DFT results

Calculations on F₆Na₂Ti (P-62m) with HSE03 yield a calculated Eg (direct) of 5.769 eV.
Calculations on CdZn3O4 (P3m1) with DFT-HSE06 yield a calculated Eg (direct) of 1.675 eV. In experiments on CdZn3O4 (alloy, P63mc), the band gap is 2.46 eV (film, near-band-edge luminescence).
With r2SCANh, we obtain for Ge₂O₆Ti (P-31m) (lattice fixed to that of TiSn₂O₆) a calculated Eg (direct) of 2.822 eV.
With DFT-HSE06, we obtain for Ac2Lu2Te5S (Cm) (-0.8% biaxial strain in the (010) plane) a calculated Eg (direct) of 1.321 eV, a strain energy per atom of 1.333 meV per atom and a direction-averaged in-plane stress σip (positive for tension) of -0.818 GPa.
With DFT-HSE06, we obtain for BaO₄Y₂ (Fd-3m) a calculated Eg (direct) of 5.262 eV, a directional harmonic mean hole mass ⟨1/mh*⟩⁻¹ of 1.338 mₑ, a G_VRH of 36.97 GPa, a Young's modulus (Voigt–Reuss–Hill average) of 99.95 GPa, an elastic constant C11 of 142.7 GPa and an elastic constant C12 of 97.40 GPa. Measurements on BaO4Y2 (orthorhombic, Pnma) find a Young's modulus of 108 GPa.
With DFT (LDA), we obtain for Ag₂Lu₂O₅Se₂Sr₃ (I4/mmm) a calculated Eg (direct) of 0.976 eV.
With B1WC, we obtain for KCuCl2 (R-3m) (+2% biaxial strain in the (0001) plane, other dimensions held) a calculated Eg (direct) of 4.920 eV.
Calculations on Mg₂O₃Zn (P4/nmm) (uniaxial strain ε = +1.5% along [100]) with vdW-DF2 yield a calculated Eg (direct) of 2.613 eV.